DFT results

| crystal | symmetry | case | theory | remark | result | measured |
|---|---|---|---|---|---|---|
| KNO3 phase IV(010) | - | 10.6 Å thin film | LDA | - | γ_surf 0.35 J m-2 | - |
| K3SbSe4 | R3c | - | r2SCAN | - | computed bandgap 1.81 eV | - |
| γ-CuTi-type AgZr(100) | - | 6.9 Å thin film | PBEsol | - | DOS near E_F (about ±0.2 eV) 0.942 states/eV per atom | - |
| MgO2Zn(11-20) | No. 156 | 4.9 Å thin film | HSE06@PBE | - | computed direct gap E_g,dir 3.981 eV | MgO2Zn (alloy, P63mc): band gap = 4.5 eV (film) |
| Hf3S5Se | R3 | sheet, 3 layers | HSE06@PBE | - | ionization potential 6.70 eV | - |
| GaInO6Sc2 | No. 146 | neutral indium monovacancy (VIn), 40-atom simulation cell, with respect to the elemental phases | PBE | doubtful: it includes the strain energy of another functional's geometry | E_f 7.64 eV | - |
| CdO4SiZn | No. 24 | - | LDA | doubtful | hole effective mass (harmonic mean over directions) 4.855 m0 | - |
| GaAlN2 | P3m1 | neutral N vacancy (next to 1 Al and 3 Ga), under +0.5% of biaxial strain in the (0001) plane, 36-atom cell | PBEsol | doubtful: the moment doesn't fit the electron count, so bands are partly filled on this k-mesh | total magnetic moment per cell 0.554 μ_B; highest spin magnetic moment among all atomic sites 0.059 μ_B | - |
| HgZnSeTe | P3m1 | (11-20) surface, 4.3 Å film | LAK | doubtful: it includes the strain energy of another functional's geometry | γ_surf 0.17 J m-2 | - |
| Al4GeO8(001) | No. 12 | 22.7 Å thin film | PBE0@PBE | - | conduction band minimum below the vacuum level 3.68 eV | - |
| white tin (Sn) | - | - | PBE | - | unit cell dimension a 5.914 Å; c 3.220 Å; D_calc 7.001 g/cc; mean distance to the closest neighbouring atom 3.065 Å; minimum atomic pair distance r_min 3.065 Å | a = 5.83, c = 3.18 Å (tetragonal, 298 K), density = 7.28 g/cm³ (body-centred tetragonal) |
| Cu4OSe | No. 215 | - | MACE-MPA-0 (machine-learned potential) | - | cell volume per atom 17.7 Å³/atom | - |
| HfS5SeSn2 | - | phosphorus substituting for sulfur (PS) (site 3 of 5) in a sheet, dopant: P, 10% | PBEsol | doubtful | vacuum work function 6.27 eV | - |
| O4SiSn(010) | No. 18 | 4.9 Å thin film | r2SCAN | - | γ_surf 0.89 J m-2 | - |
| InGaTe2 | R-3m | (11-20) surface, 8.5 Å film | LDA (VWN) | doubtful: it includes the strain energy of another functional's geometry | γ_surf 0.41 J m-2 | - |
| B2 ClCs(110) | - | 8.6 Å thin film | HSE06@PBE | - | computed bandgap 5.56 eV | bulk ClCs (Pm-3m): band gap = 8.2 eV |
| FeB-type TiSi | Pnma | (010) surface, 7.2 Å film | PBEsol | - | γ_surf 2.19 J m-2 | - |
| Cd2Se2TeZn | No. 156 | neutral antisite zinc on the tellurium sublattice (ZnTe), calculated in a cell of 24 atoms | PBE | - | computed largest energy gap near the Fermi level 0.794 eV; computed gap between the highest occupied and lowest unoccupied levels 0.000 eV | - |
| BiLaOSe2(100) | No. 129 | 8.2 Å thin film | PBEsol | - | conduction band minimum below the vacuum level 4.23 eV | - |
| As3BIn2(100) | No. 44 | 5.9 Å thin film | r2SCAN | - | γ_surf 0.54 J m-2 | - |
| Cd2S5Zn3(11-20) | No. 160 | 7.8 Å thin film | PBEsol | - | mean distance to the closest neighbouring atom 2.313 Å; geometric slab thickness excluding atomic radii 6.653 Å; minimum atomic pair distance r_min 2.240 Å | - |
| Mo2S8TaTi | No. 25 | chlorine substituting for sulfur (ClS) (next to 1 Mo and 2 Ti), 1 out of 32 | rev-vdW-DF2 | - | DOS near E_F (about ±0.4 eV) 0.460 states/eV per atom | - |
| LiInTe2 | P3m1 | - | PBE0 | - | computed largest energy gap near the Fermi level 1.481 eV; computed gap between the highest occupied and lowest unoccupied levels 1.481 eV | LiInTe2 (tetragonal, I-42d): band gap = 1.5 eV (direct) |
| Be2F6Zn | No. 21 | - | PBE+D3(BJ) | doubtful: it includes the strain energy of another functional's geometry | alloy formation enthalpy from the P6222 parent compounds BeF2 and ZnF2 -35.80 meV atom⁻¹ | - |